Simulation summary

We ran HSE06+D3 on C24H14N2O2Te2 in P2_1/c and found that its calculated E_g is 1.61 eV.

We ran r²SCAN on MgRh5P in P4/mmm and found that its mass density is 9.515 g/cc, its mean nearest-neighbour distance is 2.475 Å, its unit cell dimension a is 3.925 Å, its lattice parameter c is 6.456 Å and its first-shell ⟨d⟩ at the Rh site is 2.595 Å.

When Pt2PbGa2 in P63/mmc is calculated with r2SCAN+rVV10, the V/N is 19.1 Å3/atom.

When InPbSb in R3m is calculated with r²SCAN, the mass density is 7.718 g/cc, the mean nearest-neighbour distance is 3.064 Å, the unit cell dimension a is 4.433 Å, the lattice parameter c is 33.66 Å and the ⟨d⟩ from the Pb site to its 6 NNs is 3.253 Å.

We ran LDA on Al2Ge2O7 in C2/c (remark: doubtful: it includes the strain energy of another functional's geometry) and found that its formation energy from the elements is -2.64 eV/atom.

When Sb2AsS2 in C2/m (+4.5% isotropic strain within the (100) plane) is calculated with HSE06+D3, the unit cell dimension a is 10.87 Å, the lattice parameter b is 4.109 Å, the lattice parameter c is 13.03 Å, the mass density is 4.942 g/cc, the mean nearest-neighbour distance is 2.442 Å and the d_min(As–first shell) is 2.424 Å. As measured, unstrained Sb2AsS2 (pääkkönenite, C2/m) has a density of 5.21 g/cm³ (calculated from X-ray cell).

When HfS2 in P-3m1 (on the lattice of PtS2) is calculated with BEEF-vdW (remark: doubtful: it relaxed to a cell whose proportions differ from the given one's by over 8%), the G_Hill is 27.53 GPa, the Hill Young's modulus E_H is 67.83 GPa, the elastic stiffness constant C11 is 156.3 GPa, the elastic stiffness constant C12 is 33.41 GPa and the elastic stiffness constant C13 is 10.63 GPa.

We ran r²SCAN on CdV2O6 in P-31m and found that its mass density is 5.090 g/cc, its mean nearest-neighbour distance is 1.914 Å, its unit cell dimension a is 4.928 Å, its lattice parameter c is 4.813 Å and its ⟨d⟩ from the Cd site to its 6 NNs is 2.297 Å. When CdV2O6 (C2/m) is measured, the density is 4280 kg/m³.

We ran GGA-PBEsol on TiNb3Co7Ag in R3m and found that its formation energy from the elements is -0.08 eV/atom.

When C2H9N11O8 in C2/c (at a pressure of 2 GPa) is calculated with DD-r2SCANH, the calculated E_g (direct) is 6.183 eV.

We ran HSE06 on VZnCd2Pb3 in C2/m (remark: not the ground state; doubtful: it includes the strain energy of another functional's geometry) and found that its formation energy from the elements is 0.21 eV/atom.

We ran r²SCAN on FePb4S2Te3 in I4mm and found that its magnetic moment is 0.40 μB per atom.

When rhombohedral YOF in R-3m is calculated with DD-r2SCANH, the calculated E_g is 7.99 eV. Experiment gives YOF (R-3m) a band gap of 7.2 eV (powder).

We ran HSE06 on EuZnIn in Imm2 (+1.6% equibiaxial strain in (001), other strain components zero) and found that its magnetic moment is 2.40 μB per atom. Measurements on unstrained EuZnIn (alloy, Imma) find a saturation moment per atom of 2.333 μB (in a saturating field, 5 K, magnetisation).

When C30H15IN9 in P1 is calculated with HSE06+D3(BJ), the V/N is 12.0 Å3/atom. Experiment gives it a volume of 12.48 Å³/atom (293 K, diffraction).

We ran BEEF-vdW on LaCuInGa2 in Imm2 and found that its formation energy from the elements is -0.46 eV/atom.

When La2TiZnTa2O2 in P-4m2 is calculated with GGA-PBEsol (remark: without LO-TO splitting), the highest Γ-point phonon frequency is 500 cm^-1.

When Mg3BN3 in P4/mmm is calculated with rSCAN, the calculated E_g (direct) is 1.020 eV.

When Zr2Sn3Se10 in C2/m is calculated with r2SCAN+D3(BJ), the unit cell dimension a is 14.05 Å, the lattice parameter b is 3.805 Å, the lattice parameter c is 14.71 Å, the mass density is 5.617 g/cc, the mean nearest-neighbour distance is 2.679 Å and the conventional unit-cell parameter β is 92.46 degrees.

When RbSrSb in P63/mmc (on the lattice of KSrSb) is calculated with MACE-MPA-0 (machine-learned potential), the G_Hill is 17.58 GPa, the Hill Young's modulus E_H is 44.10 GPa, the elastic stiffness constant C11 is 52.79 GPa, the elastic stiffness constant C12 is 21.77 GPa, the elastic stiffness constant C13 is 18.86 GPa and the elastic stiffness constant C33 is 45.64 GPa.

We ran GGA-PBEsol on TaMo7 in P4/mmm (-1.6% uniaxial strain along [110]) and found that its E_strained − E_unstrained is 5.179 meV atom⁻¹ and its applied uniaxial stress (σ > 0 for tension) is -6.627 GPa.

When VCo2Si3 in R3m (+0.5% uniaxial deformation along [0001]) is calculated with SevenNet-0 (machine-learned potential), the V/N is 13.3 Å3/atom.

We ran GGA-PBEsol on Fe4PtPdNi2 in Cmmm (at 2.5 GPa) and found that its magnetic moment is 1.60 μB per atom.

When NpC6 in P4/mmm is calculated with LDA (remark: not the ground state), the V/N is 8.7 Å3/atom.